Crystal & Space group & Case & Functional & Remark & Result & experiment \\
\hline
Ge$_{3}$Si$_{13}$ & No. 8 & +1.6% (001) biaxial strain, out-of-plane dimension fixed & GFN1-xTB (tight binding) & doubtful & electron band mass 0.34 m_0 & - \\
L12 Ni3Fe & Pm-3m & - & SevenNet-0 (machine-learned potential) & - & cell volume per atom 11 Å³ per atom & volume = 11.14 Å³/atom (diffraction) \\
Sc$_{3}$In$_{5}$N$_{8}$ & No. 16 & - & SevenNet-l3i5 (machine-learned potential) & - & cell volume per atom 15 Å³ per atom & - \\
TiW$_{3}$ZrC$_{5}$ & No. 160 & - & PBEsol & - & electronic density of states near the Fermi level (within about 0.2 eV) 0.432 states/eV per atom & - \\